Simulation summary

Calculations on a (001)-oriented surface of tetragonal scheelite VBiO₄ (space group I4₁/a, tetragonal) (11.8 Å thick film) with HSE06 yield an ionization energy of 8.16 eV.

As measured, GaAs (F-43m) has an ionisation energy of 5.5 eV (photoemission threshold). With PBE0@PBE, we obtain for a (10-10)-oriented surface of wurtzite GaAs (space group P6₃mc, hexagonal) (13.8 Å thick film) an ionization energy of 5.57 eV.

With PBE, we obtain for a sheet of WSTe (space group R3m) (1 layer) (remark: doubtful) an ionization energy of 5.70 eV.

With PBEsol, we obtain for a (100)-oriented surface of AgKTe (space group P4/nmm, tetragonal) (14.2 Å thick film) an ionization energy of 3.55 eV.

With PBEsol, we obtain for a (100)-oriented surface of rutile GeO₂ (13.3 Å thick film) an ionization energy of 8.29 eV.

With PBE, we obtain for a (110)-oriented surface of Ta₂O₅ (space group Cmmm, orthorhombic) (7.4 Å thick film) an ionization energy of 6.61 eV.

With RPBE, we obtain for a (100) thin film of Al₂O₃ (t ≈ 12 Å, outermost Al atoms replaced with Ga) an ionization energy of 6.98 eV.

With PBE, we obtain for a (11-20)-oriented surface of In₂CTe (space group R3m, rhombohedral) (4.0 Å thick film) an ionization energy of 5.01 eV.

With PBE+D3, we obtain for a (0001)-oriented surface of beta-Ge₃N₄ (space group P6₃/m, hexagonal) (4.7 Å thick film) an ionization energy of 6.06 eV.

With vdW-DF-C09, we obtain for a sheet of MoSeTe (space group P63mc) (1 layer) (remark: doubtful) an ionization energy of 4.85 eV.

Calculations on a (001)-oriented surface of orthorhombic BaH₂ (11.6 Å thick film) with HSEsol yield an ionization energy of 4.31 eV.

With LDA, we obtain for the (001) surface of rock-salt CaSe (space group Fm-3m) (5.9 Å film) an ionization energy of 5.21 eV.

Calculations on a sheet of Sn3S2Se4 (space group Cm) (2 layers) with PBEsol+D3 (remark: doubtful) yield an ionization energy of 5.89 eV.

With r²SCAN+rVV10, we obtain for a 2D form of Pt₃SeS₅ (space group R3, rhombohedral) (1L nanosheet) (remark: doubtful) an ionization energy of 6.67 eV.

Calculations on a (110)-oriented surface of thortveitite-type In₂Ge₂O₇ (space group C2/m, monoclinic) (15.7 Å thick film) with PBEsol yield an ionization energy of 7.41 eV.

Calculations on a (11-20)-oriented surface of B₂NP (space group R3m, rhombohedral) (7.2 Å thick film) with LDA yield an ionization energy of 5.18 eV.

As measured, SnO (P4/nmm) has an ionisation energy of 4.65 eV (film, p-type, measured in air, photoelectron spectroscopy in air). With optB88-vdW, we obtain for a 2D form of romarchite (SnO) (N = 2 layers) an ionization energy of 4.55 eV.

Experimentally, the (110) surface of CdTe (F-43m) has an ionisation energy of 5.78 eV ((110) face). With PBE, we obtain for a (110)-oriented surface of CdTe (9.4 Å thick film) an ionization energy of 5.32 eV.

With r²SCAN+D3(BJ), we obtain for a 2D form of WSSe (space group P-3m1, trigonal) (1L nanosheet) (remark: doubtful) an ionization energy of 5.97 eV.

With SCAN, we obtain for a (010)-oriented surface of anticotunnite Rb₂S (7.6 Å thick film) an ionization energy of 2.87 eV.

In experiments on SiC (phase not stated), the ionisation energy is 6.5 eV (approximate value). Calculations on a (11-20)-oriented surface of SiC (space group P-6m2, hexagonal) (6.2 Å thick film) with HSE03 yield an ionization energy of 5.49 eV.

Calculations on a (11-20)-oriented surface of GaInNAs (space group R3m, rhombohedral) (5.6 Å thick film) with PBE (remark: doubtful: the cell's symmetry or starting geometry may have kept it from a lower structure) yield an ionization energy of 4.70 eV.

With LDA, we obtain for a (010)-oriented surface of Zn₂CdMgTe₄ (space group Cm, monoclinic) (4.4 Å thick film) an ionization energy of 5.65 eV.

With r²SCAN+D4, we obtain for a 2D form of GaIn₃Se₃S (space group Cm, monoclinic) (N = 2 layers) (remark: doubtful) an ionization energy of 5.89 eV.

With r²SCAN, we obtain for a (10-10)-oriented surface of AlInCu₂O₄ (space group P-3m1, trigonal) (5.3 Å thick film) an ionization energy of 4.95 eV.

With r²SCAN+rVV10, we obtain for a (010)-oriented surface of KCNS (space group Pbcm, orthorhombic) (6.6 Å thick film) an ionization energy of 6.38 eV.

Calculations on a 2D form of BN (space group P-6m2, hexagonal) (N = 2 layers) with LDA (remark: doubtful) yield an ionization energy of 6.14 eV.

In experiments on RbI (Fm-3m), the ionisation energy is 7.3 eV (photoemission threshold). Calculations on a (110)-oriented surface of B2 RbI (9.2 Å thick film) with PBE+D4 yield an ionization energy of 4.89 eV.

Experiment gives the (110) surface of ZnSe (F-43m) an ionisation energy of 6.82 eV ((110) face, photothreshold). Calculations on the (110) surface of zinc-blende ZnSe (space group F-43m) (8.0 Å film) with HSE06@PBE yield an ionization energy of 6.38 eV.

With PBEsol, we obtain for the (010) surface of Sc3In2N5 (space group Immm) (9.1 Å film) an ionization energy of 4.04 eV.

With LDA, we obtain for a (11-20)-oriented surface of AlInPSb (space group R3m, rhombohedral) (4.2 Å thick film) an ionization energy of 5.54 eV.

Calculations on the (11-20) surface of Hg2Zn2S3Se (space group P3m1) (8.2 Å film) with PBE yield an ionization energy of 5.84 eV.